Q: What does DFT (PBEsol) give for D019 NbCo3(0001) (slab thickness = 8.3 Å)?
A: The N(E) within ~0.2 eV of EF is 1.785 states/eV per atom.

Task: estimate the DFT-LDA result for NiPt(11-20) (R-3m, no. 166) (slab thickness = 5.3 Å).
Answer: magnetic moment 0.52 Bohr magnetons per atom

Task: estimate the DFT (r2SCAN) result for Cu substituting for Fe in LiFeP (P4/nmm) (1 in 8).
Answer: ΔE_sub 0.22 eV

Task: estimate the PET-OMat-S (machine-learned potential) result for the (10-11) face of ilmenite (TiFeO3) (slab thickness = 8.3 Å).
Answer: surface energy 1.01 J m-2

Task: estimate the rVV10 result for a 2D sheet of SnCuO2 (P4mm, no. 99) (layer count 1).
Answer: average nearest-neighbor distance 2.037 Å, thickness between the outermost atoms 1.580 Å and unit-cell parameter a 3.847 Å

Task: estimate the DFT (PBE) result for w-indium nitride.
Answer: average volume per atom 16.0 Å^3/atom
As measured, it has a volume of 15.39 Å³/atom (diffraction).

Task: estimate the MACE-MPA-0 (machine-learned potential) result for MoIr(11-20) (P-6m2, no. 187) (slab thickness = 6.9 Å).
Answer: surface energy 3.03 J m-2

Q: What does DFT (PBEsol) give for Ni substituting for Ti (Ni_Ti) (site 1 of 2) in BaSrTi2O6 (BST50) (P4mm, no. 99) (on 1 of 8 sublattice sites)?
A: The ΔE_sub is 8.34 eV.

Task: estimate the WC result for SnPb2SeTe2(11-20) (P-3m1, no. 164) (slab thickness = 8.9 Å).
Answer: computed bandgap 0.77 eV

Task: estimate the DFT (PBE) result for Ti2Cr6CN3 (C2, no. 5).
Answer: heat of formation -0.55 eV per atom

Task: estimate the DFT-LDA result for ScGaN2(010) (Pmmn, no. 59) (slab thickness = 6.7 Å).
Answer: ionization potential 4.63 eV

Q: What does hybrid DFT (HSE06) give for Al3As2Sb (Imm2, no. 44)?
A: The computed min. direct gap is 1.788 eV.

Task: estimate the RPBE result for R8 germanium(10-10) (R-3, no. 148) (3.6 Å slab, dangling bonds saturated with H).
Answer: conduction band minimum below the vacuum level 2.79 eV

Task: estimate the DFT (PBEsol) result for RuGe2(111) (Fm-3m, no. 225) (slab thickness = 6.8 Å).
Answer: workfunction 4.69 eV

Task: estimate the DFT (PBE) result for Na2CuO2(010) (Immm, no. 71) (slab thickness = 6.8 Å).
Answer: largest atomic spin magnetic moment 0.479 μB

Task: estimate the DFT (PBE) result for a 2D sheet of C (carbon) (remark: doubtful: the k-mesh, or the interpolation on it, may be too coarse).
Answer: average in-plane Young's modulus of the sheet 241.6 N/m

Task: estimate the DFT (PBEsol) result for Pb substituting for In (Pb_In) in a sheet of InGaSSe (on 1 of 9 sublattice sites) (remark: doubtful).
Answer: total spin moment ms of the cell 0.500 μB and largest atomic spin magnetic moment 0.089 μB

Task: estimate the EAM (force field) result for NiCu (P-6m2, no. 187).
Answer: average volume per atom 11.5 Å^3/atom

Q: What does r2SCAN+D3(BJ) give for a 2D sheet of LiBiCl4 (C2/m, no. 12) (layer count 1)?
A: The conduction band minimum below the vacuum level is 4.45 eV.

Q: What does DFT (PBEsol) give for Cs3P2Br4Cl5 (P1, no. 1)?
A: The average volume per atom is 30.5 Å^3/atom.

Q: What does optB88-vdW give for VSnSe4 (P2/m, no. 10)?
A: The computed bandgap is 0.00 eV.

Q: What does PET-OMat-S (machine-learned potential) give for the (010) surface of Nb2AsP (Imm2) (3.4 Å film)?
A: The surface energy is 1.82 J m-2.

Task: estimate the SevenNet-0 (machine-learned potential) result for PtNiSi(100) (I-4m2, no. 119) (slab thickness = 3.9 Å).
Answer: surface energy 1.42 J m-2

Task: estimate the DFT (PBEsol) result for a neutral missing Pd atom (V_Pd) (6-fold site) in KPd2O3 (R-3m, no. 166) (supercell size: 24 atoms).
Answer: mean outward displacement of first-shell atoms from the defect site 0.144 Å and maximum atomic displacement in the host lattice 0.458 Å

Q: What does DFT (PBEsol) give for monoclinic hafnium oxide(001) (slab thickness = 7.8 Å)?
A: The average nearest-neighbor distance is 1.980 Å, the film thickness t from the outermost nuclear positions is 7.157 Å and the smallest interatomic separation is 1.960 Å.

Q: What does MACE-MPA-0+D3(BJ) (machine-learned potential) give for Ba3SnO5 (I4/mcm, no. 140)?
A: The Voigt–Reuss–Hill shear modulus is 31.16 GPa, the polycrystalline Young's modulus (Hill) is 80.74 GPa, the c11 is 97.99 GPa, the c12 is 36.17 GPa, the c13 is 53.76 GPa and the c33 is 118.6 GPa.

Q: What does HSE06@PBE give for a 2D sheet of SnPtS2Se2 (P2/m, no. 10) (2 ML)?
A: The ionization potential is 6.11 eV.

Task: estimate the DFT-LDA result for a (100) film of MnP (about 8 Å thick).
Answer: N(E) within ~0.2 eV of EF 0.766 states/eV per atom, spin polarisation near the Fermi level -12.86 % and largest atomic spin magnetic moment 2.579 μB

Q: What does PET-OMAD-S (machine-learned potential) give for Ta2NbSi6 (C222, no. 21)?
A: The Voigt–Reuss–Hill shear modulus is 124.3 GPa, the polycrystalline Young's modulus (Hill) is 300.9 GPa, the Poisson's ratio (Voigt–Reuss–Hill average) is 0.211, the polycrystalline longitudinal sound velocity is 6.501 km s⁻¹, the transverse wave speed cT in a polycrystalline solid is 3.936 km s⁻¹ and the θD from the mean sound velocity is 533.2 K.

Q: What does CHGNet 0.3.0 (machine-learned potential) give for RhCo(11-20) (R-3m, no. 166) (slab thickness = 6.6 Å)?
A: The surface energy is 1.77 J m-2.

Q: What does DFT (r2SCAN) give for the (010) surface of K2PdO2 (Immm) (7.9 Å film)?
A: The ionization potential is 2.19 eV.

Q: What does rVV10 give for a 2D sheet of WMoO6 (Pmc21, no. 26) (layer count 1)?
A: The average nearest-neighbor distance is 1.791 Å, the thickness between the outermost atoms is 6.443 Å, the unit-cell parameter a is 3.732 Å and the lattice parameter b is 3.856 Å.